First-principles data

compound  space group  theory  V/N [Å^3/atom]  experiment
SrPt4Zn8  I4/mmm  r2SCAN  16.2  -
IrPt4Zn5  P4/mmm  r2SCAN  14.1  -
RbLiInI3  P21/m  r²SCAN+rVV10  43.2  -
Ag6CuF12  P-1  r²SCAN+U  14.2  -
KSnBi  P63mc  r²SCAN+rVV10  37.8  -
Rb2LiVI6  C2/m  r²SCAN+U+rVV10  36.8  -
LiAc2TaS6  R-3  r2SCAN  22.5  -
SiCCl3F3  C2/m  r²SCAN+rVV10  20.1  volume 21.24 Å³/atom (diffraction)
YPt4Ga2Al  R-3m  r2SCAN  16.9  -
LiGd(CN2)2  P21/m  r2SCAN  11.7  -
Ca3GaAs3  Cmce  r²SCAN+rVV10  24.9  -
Tl5At2F3  C2/m  r²SCAN+rVV10  28.3  -
C2H10AlN  P21/c  r²SCAN+rVV10  9.0  volume 9.77 Å³/atom (150 K, diffraction)
BaMgHF3  Cmcm  r2SCAN  14.1  -
Ta5Mn4Pd  P4/mmm  r2SCAN  14.6  -
Na3LiSn2O6  C2/m  r2SCAN  11.5  -